First-principles data

MgHg3S2Se2 in Amm2
functional: SevenNet-0 (machine-learned potential)
bulk modulus: 45 GPa

cubic Ge5C3 in #215
functional: DFT (PBEsol)
bulk modulus: 137 GPa

Na2HOI in Pnma
functional: SevenNet-l3i5 (machine-learned potential)
bulk modulus: 11 GPa

tetragonal SrCaSn2O6 in #123
functional: SevenNet-0 (machine-learned potential)
bulk modulus: 143 GPa

rhombohedral Cd4ZnS2Te3 in #160
functional: Stillinger-Weber (force field)
bulk modulus: 49 GPa

cubic PbGe in #216
functional: MACE-MPA-0 (machine-learned potential)
bulk modulus: 30 GPa

CaAl2 in P6/mmm, started as P6/mmm
functional: DFT (PBE)
bulk modulus: 46 GPa
experiment: CaAl2 (Fd-3m): bulk modulus = 47 GPa

trigonal SnCd5O6 in #157
functional: MACE-MPA-0 (machine-learned potential)
bulk modulus: 83 GPa

SnCSi in Cm
functional: PET-OMat-S (machine-learned potential)
bulk modulus: 102 GPa

rhombohedral Hf2Ti2N3 in #160
functional: MACE-MPA-0 (machine-learned potential)
bulk modulus: 226 GPa

rhombohedral ScAl2GaO6 in #146
functional: DFT (PBEsol)
bulk modulus: 217 GPa

monoclinic Al8C3Si3 in #12
functional: PET-OMat-S (machine-learned potential)
bulk modulus: 92 GPa

orthorhombic TaNbP2 in #44
functional: SevenNet-l3i5+D3(BJ) (machine-learned potential)
bulk modulus: 198 GPa

fcc Pt
functional: MACE-MPA-0 (machine-learned potential)
bulk modulus: 250 GPa
experiment: bulk modulus = 278.3 GPa (fcc)

monoclinic NbMo3C2N2 in #6
functional: PET-MAD-S 1.6 (machine-learned potential)
bulk modulus: 293 GPa

3C-SiC
functional: DFT (PBEsol)
bulk modulus: 221 GPa
experiment: bulk modulus = 224 GPa (β (cubic))

cubic Sn3N4 in #220
functional: DFT (PBE)
bulk modulus: 82 GPa
experiment: Sn3N4 (Fd-3m): bulk modulus = 158 GPa (powder, high-pressure X-ray diffraction in argon)

rhombohedral InAlN2 in #166, lattice parameters set to ScAlN2 values
functional: DFT (PBEsol)
bulk modulus: 284 GPa

cubic AuBe in #221
functional: DFT (PBE)
remark: doubtful
bulk modulus: 329 GPa

wurtzite InP in #186
functional: r2SCAN meta-GGA
bulk modulus: 68 GPa
experiment: InP (zincblende, F-43m): bulk modulus = 71.1 GPa (300 K, derived from measured elastic constants, ultrasonic wave velocity)

tetragonal AgTl in #123
functional: DFT (PBE)
bulk modulus: 40 GPa

monoclinic MgMnCo2Ag2 in #11
functional: SevenNet-l3i5 (machine-learned potential)
bulk modulus: 104 GPa

trigonal Ga6NP2As3 in #156
functional: MACE-MPA-0 (machine-learned potential)
bulk modulus: 74 GPa

Sn3PbSeS3 in Imma
functional: SevenNet-l3i5 (machine-learned potential)
bulk modulus: 53 GPa

cubic Ru in #225, at 4 gigapascals
functional: DFT (PBE)
bulk modulus: 330 GPa
experiment: Ru (hcp, P63/mmc) at ambient pressure: bulk modulus = 320.8 GPa

ZrSiC2 in P63mc
functional: SevenNet-l3i5+D3(BJ) (machine-learned potential)
remark: doubtful: the cell is unstable against strain in DFT
bulk modulus: 136 GPa

wurtzite CdS in P63mc
functional: PBE+rVV10L
bulk modulus: 57 GPa
experiment: bulk modulus = 59 GPa (hexagonal, 293 K, polycrystal average from single-crystal data)

monoclinic CoMg3O4 in #6
functional: MACE-MPA-0 (machine-learned potential)
bulk modulus: 126 GPa

tetragonal Li2CoSe2 in #115
functional: MACE-MPA-0 (machine-learned potential)
remark: not the ground state
bulk modulus: 28 GPa

cubic Hf3TiN4 in #221
functional: DFT (PBEsol)
bulk modulus: 292 GPa

monoclinic Pb4S2TeSe in #6
functional: rVV10
bulk modulus: 37 GPa

In2PAs in R3m
functional: PET-MAD-S 1.6 (machine-learned potential)
bulk modulus: 60 GPa